Relaxed structures from a DFT study of Er on Nb's site in LiNbO3 (R3c)

They can include metastable forms and reference structures, such as a clean host or a free molecule. Learned potentials proposed many of the starting structures, and made any amorphous part.

A periodic cell (ErLi16Nb15O48), relaxed in r2SCAN with forces of up to 0.26 eV/Å left:
80
Lattice="-5.1376 -8.8986 0 -10.2753 0 0 -5.1376 -2.9662 -9.2559" pbc="T T T"
Li -17.945 -7.393 -9.235
Li -12.857 -7.405 -9.192
Li -15.341 -3.037 -9.242
Nb -12.72 -10.371 -8.554
Nb -17.987 -10.3 -8.608
Nb -15.425 -5.974 -8.558
Nb -10.259 -5.953 -8.514
O -14.643 -4.444 -7.792
O -11.777 -2.782 -7.827
O -9.357 -10.485 -7.744
O -14.51 -10.449 -7.662
O -17.27 -8.801 -7.688
O -11.966 -6.139 -7.661
O -6.828 -6.117 -7.671
O -6.781 -2.887 -7.65
O -12.149 -8.851 -7.62
O -14.407 -7.297 -7.644
O -9.302 -7.329 -7.649
O -9.672 -4.431 -7.531
Li -12.769 -4.424 -7.289
Li -10.282 -8.929 -6.868
Li -15.424 -8.777 -6.913
Li -7.695 -4.502 -6.867
Nb -10.201 -2.735 -6.414
Er -5.059 -3.022 -6.256
Nb -12.848 -7.36 -6.178
Nb -7.722 -7.431 -6.218
O -11.844 -3.94 -5.558
O -13.136 -3.175 -5.464
O -16.101 -10.259 -5.359
O -8.452 -5.923 -5.352
O -10.992 -10.185 -5.314
O -13.831 -8.763 -5.324
O -8.667 -8.814 -5.34
O -16.315 -7.595 -5.33
O -11.182 -7.52 -5.311
O -13.596 -5.863 -5.282
O -6.272 -4.468 -5.3
O -8.732 -3.162 -5.323
Li -12.822 -10.366 -4.601
Li -5.214 -5.965 -4.622
Li -17.882 -10.296 -4.529
Li -10.125 -6.131 -4.441
Nb -7.65 -4.463 -3.951
Nb -10.319 -9.006 -3.941
Nb -15.39 -8.884 -3.903
Nb -12.89 -4.515 -3.767
O -11.851 -5.872 -3.075
O -9.439 -4.687 -3.113
O -11.956 -9.086 -2.984
O -6.811 -9.114 -3.021
O -9.587 -7.393 -3.041
O -14.737 -7.332 -3.028
O -6.757 -5.844 -2.959
O -4.35 -4.557 -3.035
O -7.043 -2.904 -3.044
O -9.3 -1.368 -3.031
O -4.119 -1.437 -3.049
O -12.154 -2.99 -2.947
Li -7.747 -7.461 -2.367
Li -12.808 -7.457 -2.275
Li -10.255 -3.028 -2.313
Li -5.182 -2.932 -2.231
Nb -10.182 -5.944 -1.638
Nb -5.175 -5.926 -1.599
Nb -7.731 -1.506 -1.597
Nb -2.577 -1.472 -1.568
O -11.283 -7.264 -0.807
O -13.728 -6.053 -0.787
O -8.699 -2.897 -0.759
O -8.426 -8.855 -0.692
O -13.531 -8.842 -0.746
O -6.096 -7.343 -0.688
O -8.55 -6.123 -0.711
O -10.929 -4.408 -0.746
O -5.842 -4.417 -0.685
O -3.585 -2.841 -0.675
O -11.18 -1.668 -0.72
O -6.049 -1.698 -0.701
Li -10.374 -8.867 -0.159

A periodic cell (ErLi16Nb15O48), relaxed in r2SCAN with forces of up to 0.30 eV/Å left:
80
Lattice="-5.1376 -8.8986 0 -10.2753 0 0 -5.1376 -2.9662 -9.2559" pbc="T T T"
Li -10.325 -11.824 -9.197
Nb -17.985 -10.368 -8.562
Nb -12.884 -10.379 -8.557
Nb -10.288 -5.883 -8.572
Nb -15.41 -5.915 -8.529
O -14.549 -10.546 -7.665
O -9.386 -10.433 -7.718
O -12.145 -8.852 -7.677
O -14.397 -7.313 -7.688
O -9.258 -7.263 -7.706
O -14.645 -4.441 -7.693
O -9.582 -4.37 -7.703
O -11.859 -2.85 -7.691
O -6.773 -2.849 -7.729
O -17.273 -8.838 -7.638
O -11.921 -6.125 -7.636
O -6.798 -6.141 -7.63
Li -10.281 -8.77 -7.151
Li -7.679 -4.442 -7.051
Li -15.392 -8.909 -6.947
Li -12.827 -4.446 -6.887
Nb -7.75 -7.529 -6.27
Nb -12.871 -7.43 -6.256
Nb -10.321 -2.978 -6.24
Er -5.123 -2.966 -6.232
O -8.803 -8.888 -5.407
O -13.918 -8.774 -5.392
O -11.197 -7.825 -5.363
O -6.238 -4.571 -5.386
O -11.205 -4.397 -5.378
O -8.627 -3.182 -5.39
O -16.102 -10.343 -5.321
O -16.387 -7.612 -5.308
O -8.524 -5.993 -5.318
O -13.485 -5.923 -5.327
O -13.512 -3.169 -5.303
Li -8.046 -1.501 -4.679
Li -10.387 -5.978 -4.595
Li -15.378 -5.945 -4.617
Li -12.832 -1.507 -4.579
O -6.218 -1.91 -4.537
Nb -7.696 -4.633 -4.153
Nb -15.436 -8.862 -3.913
Nb -12.84 -4.352 -3.94
Nb -10.285 -8.866 -3.819
O -6.755 -2.696 -3.396
O -11.758 -5.792 -3.098
O -9.233 -1.342 -3.074
O -6.808 -9.06 -3.013
O -9.545 -7.369 -3.019
O -14.732 -7.337 -3.048
O -6.728 -5.771 -2.986
O -9.307 -4.587 -3.013
O -4.225 -4.628 -3.043
O -12.094 -2.901 -2.96
O -4.093 -1.349 -3.024
O -11.934 -8.921 -2.886
Li -12.809 -7.256 -2.316
Li -10.202 -2.965 -2.314
Li -5.039 -2.958 -2.288
Li -7.701 -7.382 -2.217
Nb -5.141 -5.909 -1.6
Nb -10.281 -5.84 -1.64
Nb -2.54 -1.47 -1.582
Nb -7.73 -1.385 -1.606
O -8.651 -2.839 -0.802
O -13.581 -8.838 -0.681
O -8.409 -8.827 -0.742
O -6.125 -7.277 -0.738
O -11.288 -7.226 -0.734
O -13.726 -6.081 -0.74
O -8.605 -6.115 -0.742
O -5.831 -4.355 -0.747
O -10.965 -4.346 -0.718
O -3.559 -2.834 -0.733
O -6.04 -1.659 -0.748
O -11.147 -1.627 -0.679
Li -10.29 -8.836 -0.019
Li -7.719 -4.458 -0.043
Li -2.573 -4.411 -0.013

A periodic cell (ErLi38Nb37O114, charge -2), relaxed in r2SCAN:
190
Lattice="7.7065 10.3818 4.6279 12.8441 -1.4831 -4.6279 -5.1376 11.8649 -4.6279" pbc="T T T"
Li 7.707 10.384 -9.243
O 8.463 8.903 -7.747
O 6.05 10.467 -7.748
O 8.609 11.775 -7.748
Li 5.147 8.871 -6.917
Li 10.296 8.917 -6.914
Li 7.681 13.356 -6.915
Nb 10.269 5.937 -6.236
Nb 2.578 10.386 -6.236
Er 7.707 10.382 -6.24
Nb 10.275 14.823 -6.236
O 12.165 3.02 -5.368
O 9.273 4.565 -5.366
O 6.788 5.745 -5.363
O 11.949 5.748 -5.37
O 1.572 9.027 -5.37
O -0.898 10.204 -5.368
O 1.886 11.936 -5.367
O 12.184 11.906 -5.363
O 4.15 13.497 -5.363
O 11.963 14.648 -5.366
O 9.601 16.374 -5.37
O 11.855 17.924 -5.368
O 4.365 7.426 -5.349
O 9.589 7.449 -5.338
O 6.573 8.838 -5.313
O 11.938 8.967 -5.349
O 4.226 10.222 -5.337
O 9.611 10.174 -5.312
O 6.937 12.136 -5.314
O 9.307 13.479 -5.338
O 6.817 14.756 -5.348
Li 10.28 2.972 -4.616
Li 2.55 7.427 -4.6
Li 7.681 7.394 -4.614
Li 12.845 7.395 -4.6
Li 0.003 11.86 -4.616
Li 5.132 11.901 -4.615
Li 10.309 11.855 -4.615
Li 7.726 16.326 -4.6
Li 12.839 16.317 -4.616
Nb 10.264 0 -3.921
Nb 7.704 4.453 -3.928
Nb 12.874 4.458 -3.943
Nb -0.007 8.869 -3.943
Nb 5.216 8.885 -3.943
Nb 10.249 8.974 -3.943
Nb 2.574 13.349 -3.928
Nb 7.655 13.288 -3.943
Nb 12.842 13.344 -3.928
Nb -2.563 13.357 -3.921
Nb 10.253 17.819 -3.942
Nb 15.419 17.788 -3.921
O 8.575 -0.162 -3.055
O 10.95 1.558 -3.051
O 3.567 3.079 -3.055
O 8.692 3.1 -3.055
O 13.848 3.085 -3.053
O 6.025 4.275 -3.051
O 11.18 4.28 -3.07
O 8.386 5.998 -3.051
O 13.552 5.987 -3.056
O 0.979 7.519 -3.056
O 11.324 7.538 -3.062
O -1.684 8.713 -3.053
O 3.435 8.673 -3.063
O 0.686 10.425 -3.07
O 16.103 10.448 -3.055
O -1.556 11.986 -3.051
O 3.571 11.987 -3.051
O 13.837 11.979 -3.051
O 0.908 13.171 -3.055
O 11.164 13.162 -3.051
O -1.859 14.903 -3.055
O 3.259 14.892 -3.051
O 8.363 14.937 -3.062
O 13.521 14.876 -3.055
O 11.255 16.442 -3.07
O 16.405 16.406 -3.055
O 3.452 17.62 -3.055
O 8.591 17.642 -3.056
O 13.727 17.603 -3.051
O 10.957 19.35 -3.052
O 5.837 1.545 -3.046
O 3.255 5.956 -3.029
O 6.103 7.505 -2.968
O 8.591 8.726 -3.032
O 13.766 8.74 -3.029
O 5.831 10.444 -3.031
O 11.002 10.431 -2.967
O 8.7 11.977 -3.032
O 6.017 13.21 -2.968
O 16.295 13.181 -3.047
O 0.99 16.421 -3.047
O 6.1 16.451 -3.029
Li 7.718 1.497 -2.303
Li 0.008 5.929 -2.305
Li 5.134 5.918 -2.282
Li 15.413 5.941 -2.305
Li 10.288 5.958 -2.339
Li 2.586 10.36 -2.339
Li 7.708 10.382 -2.279
Li 12.861 10.386 -2.282
Li 0.007 14.816 -2.304
Li 5.128 14.844 -2.282
Li 10.249 14.83 -2.339
Li 15.397 14.834 -2.303
Li 7.701 19.277 -2.305
Nb 0.014 2.967 -1.609
Nb 5.143 2.967 -1.614
Nb 10.303 2.99 -1.61
Nb 7.703 7.41 -1.598
Nb 12.798 7.422 -1.638
Nb 17.975 7.427 -1.609
Nb 2.599 7.454 -1.638
Nb 0.008 11.83 -1.61
Nb 5.136 11.872 -1.599
Nb 10.283 11.864 -1.598
Nb 15.411 11.869 -1.614
Nb 2.568 16.31 -1.614
Nb 7.725 16.27 -1.638
Nb 12.811 16.326 -1.61
Nb 5.132 20.752 -1.61
O 4.161 1.598 -0.753
O 1.705 2.804 -0.766
O 9.577 4.532 -0.75
O 1.574 6.068 -0.752
O 14.51 7.228 -0.752
O 17.272 8.974 -0.766
O 1.706 11.689 -0.75
O 17.087 11.705 -0.753
O 11.839 14.927 -0.75
O 1.873 17.845 -0.753
O 7.038 17.852 -0.752
O 4.144 19.37 -0.766
O 1.893 0.057 -0.743
O 6.818 2.799 -0.735
O 4.462 4.511 -0.736
O 6.732 6.042 -0.708
O 11.85 6.05 -0.73
O 4.249 7.23 -0.722
O 9.391 7.254 -0.737
O 1.884 8.961 -0.731
O 7.024 8.958 -0.72
O 12.167 8.964 -0.722
O 4.155 10.489 -0.737
O 9.282 10.503 -0.721
O 14.414 10.508 -0.736
O 19.557 10.51 -0.743
O 6.815 11.687 -0.72
O 11.954 11.71 -0.708
O 4.436 13.397 -0.708
O 9.575 13.405 -0.738
O 14.72 13.405 -0.735
O 1.584 14.944 -0.735
O 6.706 14.953 -0.722
O 4.245 16.13 -0.736
O 9.388 16.137 -0.73
O 1.672 20.582 -0.743
Li 7.713 4.446 0.011
Li 2.576 4.47 -0.006
Li 5.139 8.894 0.011
Li 10.281 8.903 0.011
Li 15.394 8.896 -0.006
Li 2.563 13.346 0.011
Li 7.701 13.351 0.011
Li 12.846 13.357 0.011
Li 5.152 17.783 -0.006
Nb 5.141 5.931 0.712
Nb 10.268 5.933 0.696
Nb 2.573 10.388 0.696
Nb 7.707 10.382 0.711
Nb 12.844 10.385 0.712
Nb 5.135 14.829 0.712
Nb 10.279 14.825 0.696
O 3.467 5.767 1.578
O 5.827 7.475 1.579
O 10.957 7.482 1.566
O 3.57 9.018 1.565
O 8.692 9.014 1.582
O 13.824 9.019 1.578
O 6.029 10.214 1.582
O 11.165 10.208 1.579
O 8.4 11.919 1.582
O 6.129 13.465 1.579
O 8.593 14.647 1.565
O 5.83 16.361 1.579
Li 7.702 7.41 2.326
Li 5.135 11.873 2.326
Li 10.284 11.865 2.326

A periodic cell (ErLi38Nb37O114), relaxed in r2SCAN:
190
Lattice="7.7065 10.3818 4.6279 12.8441 -1.4831 -4.6279 -5.1376 11.8649 -4.6279" pbc="T T T"
O 8.493 8.911 -7.777
O 6.114 10.487 -7.676
O 8.646 11.772 -7.731
Li 5.168 8.889 -6.888
Li 7.698 13.328 -6.9
Er 7.798 10.339 -6.258
Nb 10.259 5.972 -6.21
Nb 2.583 10.395 -6.217
Nb 10.283 14.841 -6.214
O 11.296 9.408 -5.575
O 10.008 10.152 -5.467
O 12.163 3.029 -5.368
O 9.28 4.577 -5.355
O 6.802 5.75 -5.355
O -0.908 10.196 -5.354
O 12.174 11.992 -5.398
O 4.176 13.479 -5.368
O 11.97 14.682 -5.358
O 9.6 16.394 -5.359
O 11.856 17.931 -5.351
O 11.938 5.789 -5.341
O 4.386 7.437 -5.339
O 9.554 7.47 -5.28
O 6.607 8.874 -5.291
O 1.569 9.048 -5.329
O 4.231 10.226 -5.32
O 1.87 11.939 -5.342
O 7.008 12.087 -5.32
O 9.33 13.478 -5.328
O 6.826 14.723 -5.344
Li -0.064 11.888 -4.786
Li 10.273 2.966 -4.633
Li 2.562 7.429 -4.603
Li 7.646 7.378 -4.603
Li -5.096 11.85 -4.628
Li 5.2 11.863 -4.63
Li 10.392 11.953 -4.56
Li 7.737 16.31 -4.582
Li 12.849 16.33 -4.607
Li 12.978 7.253 -4.489
Nb 12.897 4.432 -3.951
Nb -2.572 13.447 -3.984
Nb 2.704 13.385 -4.019
Nb 10.296 -0.019 -3.898
Nb 7.72 4.462 -3.924
Nb -0.002 8.853 -3.938
Nb 5.219 8.89 -3.94
Nb 7.674 13.269 -3.94
Nb 12.869 13.365 -3.914
Nb 10.29 17.802 -3.899
Nb 15.415 17.778 -3.922
Nb 10.24 8.827 -3.773
O -1.493 12.062 -3.216
O 5.844 1.547 -3.061
O 3.58 3.092 -3.077
O 6.03 4.293 -3.06
O 11.178 4.275 -3.062
O 11.3 7.468 -3.057
O -1.695 8.689 -3.058
O 3.433 8.675 -3.055
O 13.69 8.691 -3.08
O 16.07 10.441 -3.057
O 8.732 11.927 -3.078
O 13.837 11.986 -3.053
O 11.178 13.138 -3.053
O 0.924 13.291 -3.069
O 3.279 14.907 -3.057
O 8.365 14.912 -3.055
O -1.853 14.95 -3.067
O 11.275 16.423 -3.055
O 3.463 17.628 -3.052
O 8.598 -0.171 -3.033
O 10.96 1.554 -3.047
O 8.701 3.101 -3.049
O 13.841 3.081 -3.035
O 3.254 5.959 -3.019
O 8.388 6.017 -3.042
O 13.547 5.975 -3.037
O 0.979 7.51 -3.048
O 6.104 7.506 -2.963
O 8.525 8.796 -3.045
O 0.601 10.401 -2.952
O 5.8 10.446 -3.012
O 10.991 10.36 -2.967
O 3.53 12.001 -3.032
O 6.018 13.181 -2.989
O 16.298 13.174 -3.036
O 13.541 14.895 -3.044
O 16.405 16.419 -3.035
O 1.005 16.452 -3.039
O 6.114 16.454 -3.035
O 8.609 17.64 -3.044
O 13.737 17.62 -3.035
O 10.966 19.342 -3.014
Li -2.469 10.42 -2.69
Li 7.719 1.501 -2.355
Li 0.008 5.928 -2.305
Li 5.128 5.923 -2.288
Li 10.273 5.912 -2.291
Li 15.427 5.934 -2.287
Li 2.565 10.34 -2.321
Li 12.869 10.373 -2.301
Li 5.156 14.845 -2.274
Li 10.258 14.816 -2.337
Li 15.411 14.836 -2.288
Li -0.004 14.954 -2.302
Li 7.707 19.279 -2.295
Li 7.671 10.41 -2.241
Nb 0.094 12.098 -1.828
Nb -0.011 2.967 -1.627
Nb 5.161 3.003 -1.633
Nb 10.35 3.028 -1.647
Nb 7.675 7.399 -1.576
Nb 12.878 7.404 -1.571
Nb 17.987 7.428 -1.594
Nb 2.615 7.455 -1.646
Nb 5.121 11.882 -1.587
Nb 10.277 11.861 -1.592
Nb 15.42 11.872 -1.598
Nb 2.584 16.326 -1.608
Nb 7.727 16.265 -1.635
Nb 12.826 16.325 -1.591
Nb 5.128 20.762 -1.617
O 1.894 0.069 -0.762
O 4.155 1.635 -0.814
O 1.706 2.835 -0.789
O 6.838 2.812 -0.752
O 9.592 4.524 -0.752
O 9.393 7.259 -0.756
O 11.842 14.93 -0.752
O 4.149 19.38 -0.764
O 4.472 4.532 -0.735
O 6.733 6.04 -0.691
O 11.868 6.044 -0.728
O 1.562 6.077 -0.742
O 4.254 7.242 -0.714
O 14.552 7.26 -0.719
O 12.17 8.941 -0.729
O 1.875 8.953 -0.729
O 7.01 8.956 -0.71
O 17.295 8.975 -0.73
O 4.093 10.514 -0.734
O 9.269 10.504 -0.72
O 14.415 10.494 -0.743
O 19.568 10.511 -0.724
O 1.565 11.668 -0.728
O 6.797 11.685 -0.716
O 11.952 11.691 -0.725
O 17.088 11.687 -0.737
O 4.424 13.407 -0.708
O 9.572 13.393 -0.742
O 14.727 13.406 -0.724
O 1.597 14.96 -0.731
O 6.7 14.953 -0.719
O 4.255 16.142 -0.722
O 9.394 16.133 -0.734
O 7.048 17.846 -0.742
O 1.885 17.86 -0.743
O 1.676 20.589 -0.734
Li 2.59 4.498 -0.018
Li 7.714 4.464 0.018
Li 5.127 8.915 0.018
Li 10.281 8.907 0.022
Li 15.427 8.924 0.033
Li 2.563 13.356 0.042
Li 7.696 13.351 0.011
Li 12.843 13.356 -0.002
Li 5.157 17.801 0.009
Nb 5.128 5.946 0.727
Nb 10.279 5.944 0.704
Nb 2.554 10.377 0.703
Nb 7.697 10.378 0.721
Nb 12.856 10.387 0.709
Nb 10.274 14.832 0.698
Nb 5.135 14.85 0.725
O 3.454 5.78 1.586
O 5.818 7.489 1.59
O 10.967 7.487 1.562
O 3.544 9.031 1.59
O 8.687 9.011 1.579
O 13.839 9.025 1.595
O 6.013 10.217 1.586
O 11.174 10.202 1.568
O 8.391 11.921 1.584
O 6.126 13.464 1.587
O 8.587 14.65 1.558
O 5.82 16.364 1.616
Li 7.704 7.417 2.327
Li 5.118 11.871 2.334
Li 10.301 11.873 2.289

A periodic cell (ErLi38Nb37O114, charge +2), relaxed in r2SCAN:
190
Lattice="7.7065 10.3818 4.6279 12.8441 -1.4831 -4.6279 -5.1376 11.8649 -4.6279" pbc="T T T"
O 8.564 11.791 -7.751
O 8.533 8.873 -7.748
O 5.992 10.432 -7.745
Li 10.397 8.815 -7.061
Li 5.094 8.857 -6.894
Er 7.679 10.253 -6.474
Nb 10.277 14.879 -6.278
Nb 10.259 5.976 -6.234
Nb 2.586 10.39 -6.206
O 12.166 3.036 -5.367
O 9.28 4.607 -5.351
O 9.586 7.569 -5.382
O 12.176 11.955 -5.356
O 9.14 13.446 -5.44
O 6.806 14.738 -5.374
O 6.812 5.759 -5.327
O 11.928 5.811 -5.34
O 4.387 7.433 -5.343
O 6.602 8.879 -5.293
O 1.564 9.032 -5.343
O 11.76 9.083 -5.341
O -0.898 10.225 -5.335
O 4.243 10.229 -5.328
O 1.885 11.931 -5.336
O 4.155 13.473 -5.337
O 11.894 14.631 -5.33
O 9.574 16.363 -5.335
O 11.847 17.924 -5.348
O 9.339 10.525 -4.967
Li 10.293 3.032 -4.699
Li 10.405 12.144 -4.666
Li 2.566 7.443 -4.579
Li 7.715 7.432 -4.593
Li 12.884 7.443 -4.631
Li -0.012 11.868 -4.62
Li 12.826 16.308 -4.616
Li 7.716 16.5 -4.637
Li 4.891 11.851 -4.44
O 8.218 10.989 -4.142
Nb 12.86 4.512 -3.956
Nb 7.693 13.717 -4.035
Nb 10.243 0.008 -3.929
Nb 7.673 4.488 -3.947
Nb 5.222 8.849 -3.934
Nb 0.025 8.916 -3.906
Nb 12.888 13.348 -3.901
Nb -2.58 13.366 -3.926
Nb 2.529 13.375 -3.913
Nb 10.299 17.804 -3.896
Nb 15.404 17.757 -3.949
Nb 10.346 8.829 -3.831
O 8.696 12.002 -3.232
O 6.119 13.077 -3.198
O 8.699 3.062 -3.062
O 13.877 3.144 -3.1
O 11.183 4.242 -3.065
O -1.671 8.695 -3.055
O 3.439 8.669 -3.067
O 11.154 13.121 -3.066
O 16.314 13.158 -3.057
O 6.173 16.413 -3.054
O 8.568 -0.167 -3.044
O 5.835 1.531 -3.011
O 3.572 3.077 -3.045
O 6.033 4.263 -3.04
O 3.25 5.945 -3.015
O 8.407 5.955 -3.009
O 13.552 6.01 -3.023
O 0.98 7.539 -3.047
O 6.124 7.489 -2.963
O 11.295 7.463 -3.005
O 8.639 8.644 -3.013
O 13.735 8.715 -3.04
O 5.793 10.426 -3.027
O 16.099 10.45 -3.044
O 0.667 10.462 -3.012
O -1.629 11.997 -2.998
O 3.555 12.022 -3.034
O 13.831 11.978 -3.016
O 0.862 13.185 -3.03
O -1.893 14.89 -3.025
O 3.25 14.901 -3.037
O 13.538 14.888 -3.031
O 8.496 14.954 -2.985
O 0.98 16.424 -3.014
O 11.288 16.421 -3.042
O 16.406 16.416 -3.048
O 3.47 17.608 -3.031
O 8.609 17.629 -3.028
O 13.748 17.617 -3.024
O 10.963 19.332 -3.008
O 11.007 1.461 -2.94
O 11.009 10.368 -2.921
Li 12.913 1.604 -2.653
Li 7.668 1.466 -2.302
Li 0.026 5.942 -2.309
Li 5.123 5.912 -2.271
Li 10.31 5.896 -2.258
Li 15.433 5.957 -2.302
Li 2.588 10.368 -2.332
Li 12.912 10.352 -2.272
Li -0.022 14.843 -2.283
Li 5.137 14.836 -2.283
Li 10.356 14.803 -2.252
Li 15.43 14.818 -2.313
Li 7.723 19.303 -2.289
Li 7.652 10.242 -2.206
Nb 10.153 2.98 -1.695
Nb 0 2.984 -1.621
Nb 5.118 2.964 -1.594
Nb 7.717 7.38 -1.571
Nb 12.885 7.427 -1.573
Nb 17.98 7.428 -1.6
Nb 2.612 7.465 -1.631
Nb 10.392 11.834 -1.564
Nb -0.001 11.893 -1.597
Nb 5.159 11.855 -1.605
Nb 15.427 11.862 -1.596
Nb 2.583 16.309 -1.599
Nb 12.827 16.326 -1.594
Nb 5.14 20.758 -1.595
Nb 7.706 16.386 -1.549
O 1.682 2.81 -0.756
O 1.546 6.101 -0.766
O 17.274 8.977 -0.767
O 9.282 10.513 -0.764
O 6.843 11.689 -0.755
O 4.503 13.437 -0.785
O 9.589 13.383 -0.796
O 4.14 19.375 -0.77
O 1.888 0.066 -0.746
O 4.145 1.6 -0.72
O 6.817 2.792 -0.725
O 4.452 4.507 -0.715
O 9.609 4.499 -0.726
O 6.73 6.019 -0.681
O 11.854 6.081 -0.715
O 4.249 7.227 -0.705
O 9.398 7.216 -0.694
O 14.549 7.24 -0.7
O 7.041 8.945 -0.734
O 1.898 8.99 -0.735
O 12.184 8.967 -0.714
O 4.161 10.527 -0.717
O 14.427 10.506 -0.717
O 19.54 10.526 -0.742
O 1.655 11.702 -0.708
O 11.999 11.728 -0.661
O 17.099 11.72 -0.711
O 14.742 13.411 -0.734
O 11.851 14.931 -0.742
O 1.578 14.953 -0.703
O 6.731 14.973 -0.742
O 4.252 16.148 -0.721
O 9.384 16.161 -0.7
O 1.872 17.848 -0.731
O 6.992 17.899 -0.712
O 1.676 20.585 -0.731
Li 2.533 4.496 -0.052
Li 7.714 4.442 0.038
Li 5.155 8.897 0.018
Li 10.286 8.902 0.021
Li 15.424 8.905 0.027
Li 2.614 13.347 0.01
Li 7.722 13.354 -0.021
Li 5.132 17.814 0.032
Li 12.873 13.367 0.05
Nb 5.158 5.93 0.722
Nb 10.289 5.936 0.737
Nb 2.574 10.383 0.713
Nb 7.725 10.387 0.71
Nb 5.156 14.844 0.715
Nb 10.278 14.824 0.704
Nb 12.874 10.361 0.755
O 3.464 5.759 1.623
O 5.823 7.469 1.594
O 10.984 7.464 1.602
O 3.567 9.022 1.58
O 8.72 9.021 1.569
O 13.849 8.996 1.607
O 6.046 10.195 1.578
O 11.179 10.196 1.584
O 8.404 11.916 1.585
O 6.134 13.462 1.563
O 8.59 14.638 1.55
O 5.823 16.372 1.616
Li 7.721 7.422 2.308
Li 5.155 11.86 2.309
Li 10.275 11.854 2.324
Li 7.712 10.423 4.445
